Within r2SCAN, Nb7Co6Pt2Au4Hg2Sn7 (Amm2) is found to have a volume per atom of 17.8 Å³ per atom. ordered BaHf$_{0.5}$Zr$_{0.5}$N$_{2}$ (P4/nmm) was studied in r2SCAN, where its net magnetic moment μ equals 0.00 μB/atom. Within r2SCAN+rVV10, a (230)-oriented surface of CdAg$_{2}$GeS$_{4}$ (Pc) (remark: perhaps lowered by a distortion) is found to have a γ$_{surf}$ of 0.47 J m-2. LaF$_{3}$ (lanthanum(III) fluoride) (P6$_{3}$/mmc) was studied in r2SCAN+D4, where its G-modulus equals 30 GPa and its modulus of elasticity in tension equals 83 GPa. In the lab, LaF3 (P-3c1) shows a shear modulus of 46 GPa and a Young's modulus of 120 GPa. ordered Ga$_{0.5}$Al$_{1.5}$O$_{3}$ (Ia$\bar{3}$) was studied in r2SCAN, where its D$_{calc}$ equals 4.52 g/cm³, its ΔE vs. competing phases equals 58 meV per atom and its cohesive energy equals 6.00 eV/atom. A (110)-oriented surface of PdFe$_{3}$ (Fm$\bar{3}$m) was studied in BEEF-vdW, on RPBE's structures, where its energy of adsorption E$_{ad}$ of oxygen at the BEEF-vdW level equals -0.84 eV, its energy of adsorption E$_{ad}$ of nitrogen at the BEEF-vdW level equals -0.48 eV and its nitrogen adsorption energy minus oxygen adsorption energy with the BEEF-vdW functional equals 0.35 eV. MgNb4O10 (P1) was studied in r2SCAN, where its net magnetic moment μ equals 0.00 μB/atom. α-strontium metatantalate was studied in HSE06, where its volume per atom equals 13.2 Å³ per atom. When it is measured, the volume is 13.12 Å³/atom (diffraction). Sr2ZnTeO6 (P21/c) was studied in derived from HSE06, and from the study of doping limits (r2SCAN, against HSE06's band edges), where its doping-limit window width equals 2.30 eV. The (11-28) surface of Ac2SbP (P63/mmc) was studied in r2SCAN+rVV10, where its γ$_{surf}$ equals 0.94 J m-2. Within HSE06, As2Se3 (P21212) is found to have a calculated E$_{g}$^dir of 1.94 eV and a calculated band gap with SOC of 1.72 eV. In experiments on As2Se3 (amorphous), the optical gap is 1.76 eV (Tauc plot). In experiments on As2Se3 (phase not stated), the smallest direct gap is 2.2 eV (single crystal, optical absorption and photoconduction). Within r2SCAN, IrCu (R-3m) is found to have a D$_{calc}$ of 16.20 g/cm³, a ΔE vs. competing phases of 88 meV per atom, a cohesive energy of 5.42 eV/atom and a DOS(E$_{F}$) of 1.02 per eV per atom.